vdW-DF3-opt1 predicts that Na$_{2}$Zn$_{2}$PAs in P-6m2, hexagonal has a calculated lowest direct band-gap energy E$_{dir}$ of 0.648 eV. GLLB-SC gives wurtzite AlN in P6$_{3}$mc, hexagonal (biaxially strained by -2.4% in the (11-20) plane, cell otherwise fixed) a calculated lowest direct band-gap energy E$_{dir}$ of 6.972 eV. When unstrained AlN (hexagonal, P63mc) is measured, the band gap is 6.28 eV (0 K). HSE12 gives KNa$_{4}$CuO$_{2}$Se in P4/mmm, tetragonal a calculated lowest direct band-gap energy E$_{dir}$ of 3.290 eV. MS-B86bl gives TiSiO$_{4}$ in I-4, tetragonal (-1.5% (001) biaxial strain) a calculated lowest direct band-gap energy E$_{dir}$ of 4.578 eV. r²SCANh gives ordered Sn$_{0.5}$Ge$_{0.5}$Se$_{2}$ in C2, monoclinic (-2% [100] uniaxial strain) a calculated lowest direct band-gap energy E$_{dir}$ of 2.432 eV, an elastic strain energy of 0.513 meV/atom and a uniaxial stress (tension positive) of -0.283 GPa. HISS predicts that Al$_{2}$B$_{2}$P$_{3}$Sb in R3m, rhombohedral has a calculated lowest direct band-gap energy E$_{dir}$ of 1.788 eV. HSE06 predicts that RbKAg$_{2}$Se$_{2}$ in P4mm, tetragonal has a calculated lowest direct band-gap energy E$_{dir}$ of 1.410 eV. HISS gives ZnIn$_{2}$GeN$_{4}$ in I-42m, tetragonal a calculated lowest direct band-gap energy E$_{dir}$ of 2.451 eV. HSE06 gives InGaZnO$_{4}$ in R3m, rhombohedral (+1.5% [1-100] uniaxial strain) a calculated lowest direct band-gap energy E$_{dir}$ of 2.963 eV. Experimentally, unstrained InGaZnO4 (R-3m) has a band gap of 3.27 eV (powder, optical gap). evGW@r²SCAN predicts that MgGaAlSeSTe2 in P1 (+1.5% biaxial strain in the (010) plane) has a calculated lowest direct band-gap energy E$_{dir}$ of 3.546 eV. HSE06 predicts that Ag4Cl3Br in I-42m (-0.75% uniaxial strain along [001]) has a calculated lowest direct band-gap energy E$_{dir}$ of 2.632 eV. LDA predicts that SrHfO$_{3}$ in R-3c, rhombohedral has a calculated lowest direct band-gap energy E$_{dir}$ of 4.069 eV. When SrHfO3 (Pnma) is measured, the band gap is 6.1 eV (film, spectroscopic ellipsometry). CAM-B3LYP+SOC predicts that chalcopyrite ZnSnP$_{2}$ in I-42d, tetragonal (+1.6% [001] uniaxial strain) has a calculated lowest direct band-gap energy E$_{dir}$ of 3.957 eV, an elastic strain energy of 1.649 meV/atom and a uniaxial stress (tension positive) of 1.456 GPa. Experiment gives unstrained ZnSnP2 (chalcopyrite, I-42d) a band gap of 1.45 eV. DD-PBE0 gives Mg2CdTeO6 in R3 a calculated lowest direct band-gap energy E$_{dir}$ of 4.888 eV. HSE06 gives Au$_{2}$HgGeTeSSe$_{2}$ in P1, triclinic a calculated lowest direct band-gap energy E$_{dir}$ of 1.159 eV. HSE06 predicts that KTlTeSe$_{4}$ in Cm, monoclinic (+2.4% (001) biaxial strain) has a calculated lowest direct band-gap energy E$_{dir}$ of 1.575 eV. LDA predicts that CsSrI$_{3}$ in Cmcm, orthorhombic has a calculated lowest direct band-gap energy E$_{dir}$ of 3.554 eV. RS-DDH predicts that In4TeSeS2 in R3m has a calculated lowest direct band-gap energy E$_{dir}$ of 0.978 eV. DD-RSH-CAM predicts that BeHgS$_{2}$ in P-4m2, tetragonal (uniaxially strained by -2.25% along [001], zero transverse strain) has a calculated lowest direct band-gap energy E$_{dir}$ of 2.413 eV. PBEsol gives Ga$_{3}$PN$_{2}$ in Cmc2$_{1}$, orthorhombic (lattice fixed to that of Ga$_{3}$AsN$_{2}$) a calculated lowest direct band-gap energy E$_{dir}$ of 1.537 eV. DD-r²SCANH predicts that MgV$_{2}$O$_{6}$ in C2/m, monoclinic (+0.8% (001) biaxial strain) (remark: doubtful: this method may have relaxed the cell to another structure than the given one) has a calculated lowest direct band-gap energy E$_{dir}$ of 5.441 eV. HSE06 predicts that Rb2YScSe4 in P2/m (+1.2% uniaxial strain along [001]) has a calculated lowest direct band-gap energy E$_{dir}$ of 2.525 eV. DD-r²SCANH predicts that Cd$_{3}$ZnS$_{3}$Te in Pm, monoclinic (+1% (010) biaxial strain) has a calculated lowest direct band-gap energy E$_{dir}$ of 2.054 eV. r2SCAN gives KZrF$_{5}$ in Immm, orthorhombic (biaxially strained by -1.5% in the (001) plane, cell otherwise fixed) a calculated lowest direct band-gap energy E$_{dir}$ of 6.793 eV.